DFT results

When Ba2AuGa3Ge4 in P-4m2 is calculated with HSE06, the density of states within about 0.4 eV of the Fermi level is 0.275 states/eV per atom.
When the (11-20) surface of Ta4CN3 in P-6m2 (7.4 Å film) is calculated with HSE06 (remark: doubtful: it includes the strain energy of another functional's geometry), the surface energy is 3.29 J/m².
We ran MGGAC on a zirconium atom occupying a gallium lattice site (site 1 of 2) in γ-GaSe (1 of 14 replaced) and found that its calculated widest gap near the Fermi level is 1.229 eV and its calculated gap between filled and empty levels is 0.000 eV. When undoped GaSe (R3m) is measured, the band gap is 2.0 eV.
When a neutral manganese antisite on the titanium site in Mn3Ti2W in #123 (periodic cell with 24 atoms) is calculated with PBEsol, the density of states within about 0.4 eV of the Fermi level is 0.699 states/eV per atom, the net spin moment of the cell is 0.000 μB and the largest spin moment on one atom is 0.000 μB.
We ran rVV10 on Pb substituting for Ti in 1T-TiSe2 in P-3m1 (1 in 9) and found that its substitution energy is 3.76 eV.
When Cr3Si-type AlNb3 is calculated with PBEsol, the density of states within about 0.4 eV of the Fermi level is 1.252 states/eV per atom.
When a vanadium atom occupying an iridium lattice site in Ir3Nb in #221 (1 of 24 replaced) is calculated with PBEsol, the density of states within about 0.4 eV of the Fermi level is 0.503 states/eV per atom.
We ran optPBE-vdW on a (010) film of TiW2NbO8 (about 10 Å thick (on the ordered crystal's own axes)) and found that its density of states within about 0.2 eV of the Fermi level is 0.587 states/eV per atom.
When Ge3NiRu3Zr2 in #38 is calculated with r2SCAN, the density is 9.024 g/cm³, the mean distance to the nearest neighbour is 2.546 Å, the lattice constant a is 3.683 Å, the lattice constant b is 11.20 Å, the lattice constant c is 6.801 Å and the mean distance from Ge to its 9 nearest neighbours is 2.635 Å.
We ran EAM (force field) on Ag2Co2Cu3 in #12 (remark: doubtful: it relaxed to a cell whose proportions differ from the given one's by over 8%) and found that its volume is 13.5 Å³ per atom.
When Te substituting for Se (site 1 of 3) in Sn2PtS3Se3 in P3m1 (1 in 12) is calculated with HSE06+D3(BJ), the calculated widest gap near the Fermi level is 0.626 eV and the calculated gap between filled and empty levels is 0.626 eV.
When a carbon atom occupying a nitrogen lattice site (site 2 of 5) in CsN9Sr in #15 (1 of 36 replaced) is calculated with r2SCAN, the net spin moment of the cell is 1 μB and the largest spin moment on one atom is 0.289 μB.
When AsBa2Bi2Ca2Cd2P in #8 is calculated with SevenNet-0 (machine-learned potential), the transverse speed of sound in a polycrystal is 1.117 km/s and the elastic Debye temperature is 118.3 K.
When a (010) film of NbMo4 (about 9 Å thick ({110} on the underlying cubic axes), with Re for the outermost Mo) is calculated with LDA, the work function is 4.76 eV.
When a selenium atom occupying an arsenic lattice site in AsGaInP in #17 (1 of 8 replaced) is calculated with optB88-vdW (remark: doubtful: it includes the strain energy of another functional's geometry), the substitution energy is 0.08 eV.
When the (110) surface plane of AlFeRuTi in #216 (slab thickness = 6.3 Å) is calculated with MACE-MPA-0 (machine-learned potential), the surface energy is 2.21 J/m².
When HfZr3GaSi in C2 is calculated with PET-MAD-S 1.6 (machine-learned potential), the energy of formation is -0.67 eV per atom.
We ran HSE06 on Al3Ti in #139 and found that its density of states within about 0.4 eV of the Fermi level is 0.285 states/eV per atom.
We ran HISS on the (001) surface of Sr2CrN3 in P-1 (12.1 Å film) and found that its ionization potential is 4.30 eV.
We ran r2SCAN+SOC on the (100) surface plane of HfNbTa in #107 (slab thickness = 8.4 Å) (remark: doubtful: it includes the strain energy of another functional's geometry) and found that its surface energy is 2.20 J/m².
When Cu2PdY3 in #123 is calculated with r2SCAN+rVV10, the energy of formation is -0.45 eV per atom.
When neutral interstitial zinc in Ga3LaZn in #107 (periodic cell with 25 atoms) is calculated with r2SCAN+SOC, the density of states within about 0.4 eV of the Fermi level is 0.289 states/eV per atom.
When a neutral missing nitrogen atom (next to 4 In and 2 Sc) in GaIn2N5Sc2 in #71 (30-atom host supercell, chemical potentials taken from the elemental phases) is calculated with r2SCAN, the defect formation energy is 2.63 eV.
When PdRhRu12 in #10 is calculated with WC, the density of states within about 0.4 eV of the Fermi level is 1.103 states/eV per atom.
When AgIr4Rh2 in #38 is calculated with r2SCAN, the density is 17.75 g/cm³, the mean distance to the nearest neighbour is 2.676 Å, the lattice constant a is 3.860 Å, the lattice constant b is 3.855 Å, the lattice constant c is 27.22 Å and the mean distance from Rh to its 12 nearest neighbours is 2.752 Å.
We ran r2SCAN on a bismuth atom occupying a niobium lattice site (site 3 of 3) in BaNb7O9 in #123 (1 of 14 replaced) and found that its substitution energy is 5.10 eV.
When the (11-20) surface plane of CrMo2N4V in #187 (slab thickness = 6.9 Å) is calculated with mBEEF, the work function is 4.09 eV.
When Cu2HgSiTeS3 in Cm is calculated with LDA (remark: doubtful: it includes the strain energy of another functional's geometry), the energy of mixing from Cu2HgSiTe4 and Cu2HgSiS4 in the I-42m structure is 30.41 meV/atom.
We ran r2SCAN on a neutral As vacancy (4-fold site) in Sr3Cu2Zn2As4 in P-3m1 (33-atom cell, from the pure elements) and found that its defect formation energy is 3.29 eV.
We ran r2SCAN+rVV10 on a cobalt atom occupying a rhodium lattice site in HfIrRh2 in #123 (1 of 16 replaced) (remark: doubtful) and found that its net spin moment of the cell is 1.424 μB and its largest spin moment on one atom is 1.738 μB.
When a neutral niobium antisite on the zirconium site in Hf2N4NbZr in #123 (periodic cell with 32 atoms) is calculated with r2SCAN, the mean outward shift of the defect site's first shell of neighbours is 0.003 Å and the largest shift of a host atom is 0.032 Å.
When CoNiSn4 in R-3m is calculated with PBEsol, the bulk modulus is 102 GPa.